{"compound": "Y₂AlN₃", "space_group": "Immm", "method": "r2SCAN meta-GGA", "remark": "doubtful", "electron band mass [mₑ]": 0.31}
{"compound": "L11 CuPt", "system": "on the lattice of NiPt", "method": "DFT (PBEsol)", "product of resistivity and electron mean free path along the c direction [10⁻¹⁶ Ω m²]": 14.68}
{"compound": "ScInGa₂O₆", "space_group": "R3", "system": "R3 order with 75% unlike pairs", "method": "DFT (PBEsol)", "lattice parameter a [Å]": 5.218, "cell length c [Å]": 13.92, "density [g/cm3]": 6.000, "mean nearest-neighbour (NN) spacing [Å]": 2.005}
{"compound": "Sn₃Pb₃Si₂", "space_group": "P3m1", "method": "DFT (PBE)", "V/N [Å^3/atom]": 34.7}
{"compound": "K4CuFeF8", "space_group": "P4/mmm", "method": "PBE+U", "largest atomic spin magnetic moment [μ_B]": 3.820}
{"compound": "HfTaC₂", "space_group": "Cm", "system": "-1% biaxial strain in the (001) plane", "method": "r2SCAN meta-GGA", "density of electronic states g(E) within roughly 0.4 eV on either side of the Fermi level [states/eV per atom]": 0.238, "energy relative to the unstrained structure [meV atom⁻¹]": 5.225, "mean biaxial stress (tension positive) [GPa]": -7.142}
{"compound": "RuPb₂TaO₆", "space_group": "Fm3̄m", "method": "DFT (PBE)", "formation energy from the elements [eV per atom]": -1.63}
{"compound": "NbVP₂", "space_group": "Imm2", "system": "-3% biaxial strain in the (001) plane", "method": "revTPSS", "calculated E_gap [eV]": 0.00}
{"compound": "PtCoNi₂", "space_group": "R3m", "method": "PET-OMat-S (machine-learned potential)", "B0 [GPa]": 206}
{"compound": "InPtAgGa", "space_group": "F4̄3m", "method": "r2SCAN meta-GGA", "calculated E_gap [eV]": 0.00}
{"compound": "Cd₂SeTe", "space_group": "P3m1", "system": "-0.8% biaxial strain in the (0001) plane", "method": "DFT (PBEsol)", "perpendicular strain ε⊥ along the (0001) normal [%]": 0.678}
{"compound": "LaGe₂SbTe₅", "space_group": "P3m1", "method": "rev-vdW-DF2", "hole eff. mass (directional harmonic avg.) [mₑ]": 0.232}
{"compound": "In₂SeS", "space_group": "R3m", "method": "PBE+D3", "electron band mass [mₑ]": 0.10}
{"compound": "Sn2TeSe", "space_group": "Pmc21", "method": "rVV10", "density [g/cm3]": 5.821, "mean nearest-neighbour (NN) spacing [Å]": 2.869, "lattice parameter a [Å]": 4.391, "b [Å]": 4.733, "cell length c [Å]": 12.19, "average of the 3 shortest interatomic distances from the Sn site [Å]": 2.940}
{"compound": "Lu₃Al₅VO₁₄", "space_group": "P321", "method": "PBE+U", "total magnetic moment per atom [μB/atom]": 0.04}
{"compound": "Mg₇ZnO₈", "space_group": "P2/m", "method": "rigid-ion Morse (force field)", "V/N [Å^3/atom]": 9.5}
{"compound": "Sc₃AlN₄", "space_group": "Pm3̄m", "method": "DFT (PBE)", "density [g/cm3]": 4.144, "mean nearest-neighbour (NN) spacing [Å]": 2.218, "lattice parameter a [Å]": 4.436, "average of the 6 shortest interatomic distances from the Al site [Å]": 2.218}
{"compound": "CdI2", "system": "sheet", "method": "DFT (PBE)", "average in-plane Young's modulus Y2D [N/m]": 24.26}
{"compound": "CoGeVO₄", "space_group": "Pnma", "method": "PBE+U", "largest atomic spin magnetic moment [μ_B]": 2.710}
{"compound": "RbYCdN₂", "space_group": "P4̄m2", "method": "PET-MAD-S 1.6 (machine-learned potential)", "formation energy from the elements [eV per atom]": -0.48}
{"compound": "TiHfO₄", "space_group": "F4̄3m", "method": "HSE03", "calculated minimum direct energy gap [eV]": 5.538}
{"compound": "Sc₃InN₄", "space_group": "Cmmm", "system": "-2.4% biaxial strain in the (001) plane", "method": "GLLB-SC", "electron band mass [mₑ]": 0.41}
{"compound": "ZrNb₂MoN₄", "space_group": "Cm", "system": "+3% biaxial strain in the (100) plane", "method": "PET-OMat-S (machine-learned potential)", "V/N [Å^3/atom]": 11.6}
{"compound": "AlGaAs₂", "space_group": "P4̄m2", "system": "+1.6% biaxial strain in the (001) plane, other dimensions held", "method": "PET-OMat-S (machine-learned potential)", "energy relative to the unstrained structure [meV atom⁻¹]": 5.288, "mean biaxial stress (tension positive) [GPa]": 2.166}
{"compound": "MgSnS2", "space_group": "P4mm", "method": "DFT (PBE)", "calculated E_gap [eV]": 0.71}
{"compound": "zirconium nitride bromide (ZrNBr)", "system": "ultrathin sheet, -1% biaxial strain in its plane", "method": "DFT-LDA", "hole eff. mass (directional harmonic avg.) [mₑ]": 1.719, "energy relative to the unstrained structure [meV atom⁻¹]": 2.912, "average in-plane stress σ2D (+ tensile, − compressive) [N/m]": -2.566}
{"compound": "ScAlN₂", "space_group": "P6̄m2", "method": "r2SCAN meta-GGA", "formation energy from the elements [eV per atom]": -1.61}
{"compound": "CaGaSiH", "space_group": "P3m1", "method": "DFT-LDA", "remark": "without LO-TO splitting", "highest-frequency Γ mode without LO–TO splitting [cm⁻¹]": 1184}
{"compound": "AlH3", "space_group": "Pnnm", "system": "+1% uniaxial strain along [100]", "experiment": "unstrained AlH3 (R-3c): optical gap 3.72 eV (powder, UV-vis diffuse reflectance absorption edge)", "method": "HSE06@PBE", "calculated E_gap [eV]": 4.23}
{"compound": "Sc₂GaAlO₆", "space_group": "R3", "system": "at 10 GPa", "method": "DFT (PBEsol)", "V/N [Å^3/atom]": 9.7}
{"compound": "Ge2Si3", "space_group": "R3m", "method": "GFN1-xTB (tight binding)", "V/N [Å^3/atom]": 22.9}
{"compound": "HfZr₃C₄", "space_group": "C2/m", "system": "-3% biaxial strain in the (010) plane", "method": "DFT (PBE)", "density of electronic states g(E) within roughly 0.2 eV on either side of the Fermi level [states/eV per atom]": 0.143, "energy relative to the unstrained structure [meV atom⁻¹]": 38.98, "mean biaxial stress (tension positive) [GPa]": -16.70}